Simulation summary

r2SCAN run on LiZnAlTeO6 (Pna21, No. 33) finished: magnetic moment = 0.0 μ_B/atom
r2SCAN run on CaCdF4 (P-3m1) finished: formation energy = -3.4 eV per atom
r2SCAN run on BiSb2O6 (C2/c, No. 15) finished: shear modulus of elasticity = 67 GPa, E = 165 GPa
r2SCAN run on intermetallic Rh2HfSn(10-11) (P63/mmc, No. 194) finished: surface energy per unit area = 1.8 J m-2
r2SCAN run on ordered MnCoNiSn0.5Ge0.5 (P-4m2, No. 115) finished: shear modulus of elasticity = 82 GPa, E = 210 GPa
r2SCAN, at 300 K with vibrations run on rock-salt niobium carbide (Fm-3m, No. 225) finished: equilibrium volume at 300 K (r2SCAN + phonons) = 11.36 Å3/atom [observed: volume 11.16 Å³/atom (diffraction)]
HSE06 run on In7Ga8Al16IrO48 (P1) finished: formation energy = -2.3 eV per atom
r2SCAN run on intermetallic Na2PtCuSn2(10-1) (P21/m, No. 11) (remark: on (10−1), C next to Cu, O to Cu, Na and Sn) finished: r2SCAN CO2* dissociation barrier = 1.02 eV, kinetic barrier to dissociative adsorption of CO2 gas with the r2SCAN meta-GGA = 0.38 eV, r2SCAN energy of CO2 fragments coadsorbed on neighboring sites = -0.13 eV, CO2 dissociation TS energy (r2SCAN) = 0.38 eV
r2SCAN run on AgPtO3 (Cmmm) finished: density = 9.67 g/cc, signed distance to the hull of all other phases (positive above) = -25 meV atom⁻¹, cohesive energy E_c = 3.85 eV per atom, DOS(E_F) = 0.45 per eV per atom
r2SCAN+rVV10 run on ordered PtTe1.5S0.5(0001) (P-3m1, No. 164) finished: surface energy per unit area = 0.2 J m-2
HSE06 run on LaHfSiB3O10 (Pc, No. 7) finished: magnetic moment = 0.0 μ_B/atom
r2SCANh run on YFe2O5 (Pbam) finished: magnetic moment = 0.0 μ_B/atom
r2SCAN run on K3TiS3 (potassium titanium sulfide) (Cmce, No. 64) finished: density = 2.16 g/cc, signed distance to the hull of all other phases (positive above) = 10 meV atom⁻¹, cohesive energy E_c = 3.81 eV per atom
r2SCAN run on ordered Mg0.5Hg0.5Ge0.5Si0.5As0.5P1.5 (P1, No. 1) finished: B_0 = 74 GPa
r2SCAN run on InAlGeO5 (Pbam, No. 55) finished: mean atomic volume = 10 Å3/atom
r2SCAN+rVV10 run on Na2SrTeI2 (Pmmn) (remark: or more) finished: maximum eigenvalue of the hole effective-mass tensor = 50 m0